Calculated properties

According to GGA-PBEsol, CaSrHf2O6 in P4/mmm has a volume of 14 Å³ per atom. At the SevenNet-0 (machine-learned potential) level, TaSbO5 in I4mm shows a volume of 19 Å³ per atom. At the rev-vdW-DF2 level, SnGe5 in Imm2 ((100) in-plane biaxial strain of +2.4%, no out-of-plane cell relaxation) shows a computed band gap of 0.0 eV. At the vdW-DF2 level, Mg2AsI in R3m shows a volume of 35 Å³ per atom. At the SevenNet-0 (machine-learned potential) level, Mn6CdGaC2 in P4/mmm (remark: without LO-TO splitting) shows a top optical phonon of 606 cm⁻¹. According to vdW-DF-C09, SrHgCl3 in R3c has a density of states within about 0.2 eV of the Fermi level of 0.331 states/eV per atom. At the SevenNet-l3i5 (machine-learned potential) level, Cu4SnSiO8 in F-43m shows a lowest optical phonon at the zone centre (negative if imaginary) of -89.13 cm⁻¹. According to PET-MAD-S 1.6 (machine-learned potential), WMoO6 in P4mm (biaxially strained by -1.5% in the (001) plane) (remark: without LO-TO splitting) has a top optical phonon of 1040 cm⁻¹. According to GGA-PBE, HfMoN2 in P-6 has a density of states within about 0.4 eV of the Fermi level of 0.207 states/eV per atom. At the HSE06@PBE level, zinc tin nitride in R-3m (using the ZnGeN2 cell parameters) shows a computed smallest direct gap of 2.874 eV. At the SevenNet-0 (machine-learned potential) level, AgCu5Sn2 in Pm (+1.6% uniaxial deformation along [001]) shows an energy relative to the unstrained cell of 0.595 meV/atom and a uniaxial stress, positive in tension of 0.761 GPa. According to GW (G₀W₀@PBEsol), KZnP in P63/mmc ((0001) in-plane biaxial strain of +2%, no out-of-plane cell relaxation) has a computed band gap of 1.3 eV. According to GW (G₀W₀@PBE), Ga3AlN4 in P3m1 (+1% biaxial strain in the (0001) plane) has a computed band gap of 3.5 eV. As measured, Al0.25Ga0.75N (alloy) has an optical gap of 4.2 eV (film, nanostructure, 10 K, approximate absorption edge, waveguide layer in GaN quantum dot heterostructure, photoluminescence excitation). At the PW91 level, Pd4Se3S5 in R3 shows a density of states within about 0.4 eV of the Fermi level of 0.579 states/eV per atom. At the r2SCAN meta-GGA level, CoCu3 in P63/mmc shows a volume of 12 Å³ per atom. According to GGA-PBE, Sn3SiGe4 in Cm (+0.5% biaxial strain in the (001) plane) has a lattice constant a of 15.84 Å, a lattice constant b of 4.315 Å, a lattice constant c of 7.399 Å, a density of 4.997 g/cm³, a mean distance to the nearest neighbour of 2.549 Å and a shortest distance from Sn to its first shell of neighbours of 2.613 Å. At the GGA-PBEsol level, CrFeB8 in P2/m (biaxially strained by +2.4% in the (001) plane) (remark: doubtful: the average over energy may be far from the value at the Fermi level itself, and can even change the other way) shows a density of states within about 0.2 eV of the Fermi level of 0.196 states/eV per atom. According to HSE06@PBE, a sheet of ZrSSe (remark: doubtful) has an electron affinity of 4.6 eV. According to HSE06 hybrid DFT, a freestanding sheet of Hf3S5Se has an electron affinity of 4.8 eV. At the r2SCAN+SOC level, a freestanding sheet of cuprous sulfate shows an ionization potential of 5.4 eV. According to GGA-PBE, Pb2TiTaO6 in P4/mmm (+1.6% uniaxial deformation along [110]) (remark: doubtful) has a largest spin moment on one atom of 0.343 μB. At the WC level, ZnPbCl6 in R-3 shows a mean electron mass of 0.55 electron masses. According to rev-vdW-DF2, CrNiCl3Br3 in R3 has a net moment of 0.2 μB per atom. At the HSE06 hybrid DFT level, a freestanding sheet of bismuth iodide shows a computed band gap of 3.3 eV. According to GFN1-xTB (tight binding), rutile TiO2 in P42/mnm has an energy relative to the P3121 structure of -118.0 meV/atom. According to PET-MAD-S 1.6 (machine-learned potential), W2Mo2Ge3Si5 in Pm has a volume of 14 Å³ per atom. At the PBE+D3 level, NaAs in P4/mmm shows a computed band gap of 0.0 eV. According to GGA-PBE, W3MoC4 in Amm2 (+1.5% uniaxial deformation along [100]) has a longest distance from W to its first shell of neighbours of 2.216 Å and a mean transverse strain of -0.314 %. According to PBE+D3(BJ), In2O2ClBr in Pmm2 has a mean electron mass of 0.29 electron masses. At the GGA-PBEsol level, potassium hexachlorostannate(IV) in P21/c shows a mean electron mass of 0.74 electron masses. According to GFN1-xTB (tight binding), WMoS2Se2 in P3m1 (-1% uniaxial strain along [11-20]) has a computed band gap of 1.2 eV. As measured, WMoS2Se2 (alloy, P63/mmc) has an optical gap of 1.74 eV (nanostructure, UV-Vis absorbance). According to LAK, HfTi3O8 in Cm (remark: doubtful) has a hole mass (harmonic mean over directions) of 4.427 m_e.